AgCuInPd (F-43m) / PET-MAD-S 1.6 (machine-learned potential) / enthalpy of formation -0.17 eV/atom
ScZnAlO4 (R3m), +1.5% biaxial strain in the (0001) plane / rigid-ion Morse (force field) / energy difference ΔE with respect to the unstrained lattice 4.277 meV atom⁻¹ / avg. in-plane stress (+ = tension) 4.186 GPa
tetragonal caesium lead triiodide, (001) in-plane biaxial strain of +2% / PBE+D3(BJ) / theoretical bandgap 1.65 eV
AlBaGeH (P3m1), -1.5% strain applied along the [0001] axis / PBEsol / energy difference ΔE with respect to the unstrained lattice 0.855 meV atom⁻¹ / uniaxial stress (tension positive) -0.812 GPa
indium oxide chloride (InOCl), 2D slab / GLLB-SC / theoretical E_g^dir 4.961 eV
Ge3Si (P3m1) / PET-OMAD-S (machine-learned potential) / mean atomic volume 22.0 Å³ per atom
Mg2O8Pd3 (P63mc), [1-100], [0001] shear strain component = +1.12% / PBEsol / energy difference ΔE with respect to the unstrained lattice 0.206 meV atom⁻¹ / shear stress τ 0.475 GPa
Ca3O2Se (P-3m1) / PBEsol / enthalpy of formation -2.52 eV/atom
CuCdPb2O4 (P4mm) / r2SCAN+rVV10 / mass density 8.657 g/cm^3 / avg. NN distance r_NN 2.158 Å / lattice parameter a 3.935 Å / lattice parameter c 8.105 Å / mean distance d_avg of the 4 nearest atoms from the Cu site 1.983 Å
indium monoantimonide-IV (Cmcm) / r2SCAN+D3(BJ) / average DOS within approximately ±0.4 eV of the Fermi level 0.326 states/eV per atom
LiSbSe2 (Cm), (001) in-plane biaxial strain of -3% / PET-OMAD-S (machine-learned potential) / mean atomic volume 22.1 Å³ per atom
zinc silicon nitride (ZnSiN2) (R-3m), (0001) in-plane biaxial strain of -3% / HSE06@PBE / theoretical E_g^dir 4.519 eV
KLuMn2F8 (I422) / r2SCAN / magnetic moment 0.00 μB per atom
Hf3S2Se8V2 (P3m1) / PBE+D3(BJ) / magnetic moment 0.14 μB per atom
MoN2Zr (R-3m), (10-10)-plane biaxial strain: +1.5%, cell clamped out of plane / PBE / theoretical bandgap 0.00 eV
Al2GaInP4 (R3m), (0001)-plane biaxial strain: -3%, cell clamped out of plane / PBEsol (remark: without LO-TO splitting) / highest phonon wavenumber at q = 0 (without LO–TO splitting) 484 1/cm
ClINi (R3m), under an applied pressure of 4 GPa / PBE+D3(BJ) (remark: without LO-TO splitting) / highest phonon wavenumber at q = 0 (without LO–TO splitting) 238 1/cm
In4SSe2Te (P3m1) / HSE06@PBE / theoretical bandgap 0.60 eV
AgAlSTe (R3m) / PBEsol / mean atomic volume 20.2 Å³ per atom
AuSbSn2Te5 (P3m1) / SevenNet-l3i5 (machine-learned potential) / enthalpy of formation -0.16 eV/atom
Co2NiPd (Pmm2) / PBE / mean atomic volume 12.2 Å³ per atom
boron nitride (BN) (P-6m2), input structure in space group P-6m2 / r2SCAN+rVV10 / mean atomic volume 8.7 Å³ per atom; vs lab value: BN (F-43m): volume 5.91 Å³/atom (diffraction)
N2VW (P-3m1) / PBE / mean atomic volume 9.5 Å³ per atom
rutile titanium(IV) oxide, (001) in-plane biaxial strain of +0.75% / r2SCAN / mean atomic volume 10.6 Å³ per atom; vs lab value: unstrained TiO2 (P42/mnm): volume 10.38 Å³/atom (diffraction)